trigonal Bi2ZnO6 [P-31m] / DFT (LDA) / calculated band gap: 0.00 eV; vs experiment: Bi2ZnO6 (P42/mnm): band gap 1.8 eV (approximate, n-type conductor)
Mg4LaCePtCu [Amm2] / PBEsol+SOC / total magnetic moment per atom: 0.09 Bohr magnetons per atom
monoclinic InCu2Pd8 [C2/m] / DFT-r2SCAN / electronic density of states near the Fermi level (within about 0.4 eV): 0.865 states/eV per atom
tetragonal ordered ZnSe0.5Te0.5 [I-42d] / r2SCAN+rVV10 / formation enthalpy: -0.66 eV/atom
monoclinic ordered Sn0.0625Ge0.75Si0.1875 [Pm], neutral Ge_Si center (site 3 of 3), 32-atom host supercell, chemical potentials taken from the elemental phases / BEEF-vdW (remark: doubtful: it includes the strain energy of another functional's geometry) / defect formation enthalpy ΔHf: 0.01 eV
cubic IrRuMnNb(110) surface [F-43m], film thickness 4.4 Å / vdW-DF / vacuum work function: 4.12 eV
rhombohedral BiCsSTe(11-20) surface [R3m], film thickness 10.9 Å / r2SCAN+D4 / ionization energy: 4.11 eV
cubic VK2Br6 [Fm-3m] / DFT-r2SCAN (remark: doubtful) / electronic density of states near the Fermi level (within about 0.4 eV): 0.462 states/eV per atom
Al2S3, Zn substituting for Al (6-fold site) in a sheet, 1 in 8 / DFT-r2SCAN / total spin magnetic moment of the cell: 1 Bohr magnetons / largest on-site spin moment: 0.227 Bohr magnetons
monoclinic GaIn2N3 [Cc], neutral Li_i center, supercell of 36 atoms / DFT-r2SCAN / calculated widest DOS gap near the Fermi level EF: 0.589 eV / calculated HOMO-LUMO energy gap ΔEHL: 0.000 eV
Sr2TiOsO6 [Fm-3m], neutral Os vacancy, 40-atom cell, from the pure elements / DFT-HSE06 (remark: doubtful: it includes the strain energy of another functional's geometry) / defect formation enthalpy ΔHf: 2.70 eV
trigonal Zr2S3 [P-31c], neutral S_i center, supercell of 40 atoms / DFT-HSE06 / electronic density of states near the Fermi level (within about 0.4 eV): 0.326 states/eV per atom
hexagonal In3Rh2La3 [P-62m] / vdW-DF3-opt1 / electronic density of states near the Fermi level (within about 0.4 eV): 0.728 states/eV per atom
rhombohedral Fe2Ru2V3(0001) surface [R-3m], film thickness 11.8 Å / DFT-r2SCAN (remark: doubtful) / avg. NN distance rNN: 2.485 angstrom / vertical distance between the film's topmost and bottommost nuclei: 10.86 angstrom / minimum interatomic distance: 2.369 angstrom
tetragonal PdRb2H4(100) surface [P42/mnm], film thickness 14.5 Å / PBEsol+DMFT / maximum long-time d-shell magnetic moment in the paramagnetic phase: 0.021 Bohr magnetons / largest instantaneous d-electron local moment: 0.661 Bohr magnetons
24R-silicon carbide [R3m] / DFT-HSE06 / calculated widest DOS gap near the Fermi level EF: 2.633 eV / calculated HOMO-LUMO energy gap ΔEHL: 2.633 eV; vs experiment: band gap 2.73 eV (24-layer polytype, optical)
tetragonal ordered CuIn0.5Al0.5Te2(100) surface [I-42m], film thickness 6.1 Å / optPBE-vdW (remark: doubtful: it includes the strain energy of another functional's geometry) / specific surface energy: 0.48 J m⁻²
Al6BAs7 [R3m], Be substituting for B, 1 in 4 / PET-OMat-S (machine-learned potential) / substitution energy: -1.54 eV
tetragonal Pb2CsF5(100) surface [I4/mmm], film thickness 7.1 Å / DFT-HSE06 (remark: doubtful: the cell's symmetry or starting geometry may have kept it from a lower structure) / calculated min. direct gap: 3.410 eV
Ca4Pd2Au [R-3m], neutral Pd vacancy, 28-atom cell / WC / electronic density of states near the Fermi level (within about 0.4 eV): 0.567 states/eV per atom
rutile GeO2 [P42/mnm], P substituting for Ge, 1 in 16 / r2SCAN+D3(BJ) / substitution energy: 1.95 eV
tetragonal Ru4YP2(001) surface [P42/mnm], film thickness 5.6 Å / DFT-r2SCAN / specific surface energy: 2.33 J m⁻²
3R-CuYO2, P_Cu center, 1 of 13 replaced / PBE0-1/3 / calculated widest DOS gap near the Fermi level EF: 3.509 eV / calculated HOMO-LUMO energy gap ΔEHL: 3.509 eV / total spin magnetic moment of the cell: 2 Bohr magnetons / largest on-site spin moment: 0.645 Bohr magnetons; vs experiment: undoped CuYO2 (phase not stated): optical gap 3.5 eV
tetragonal Sn2Ni9Sb [I4/mmm], neutral V_Sn center, 48-atom host supercell, chemical potentials taken from the elemental phases / DFT (LDA) (remark: doubtful: it includes the strain energy of another functional's geometry) / defect formation enthalpy ΔHf: 3.63 eV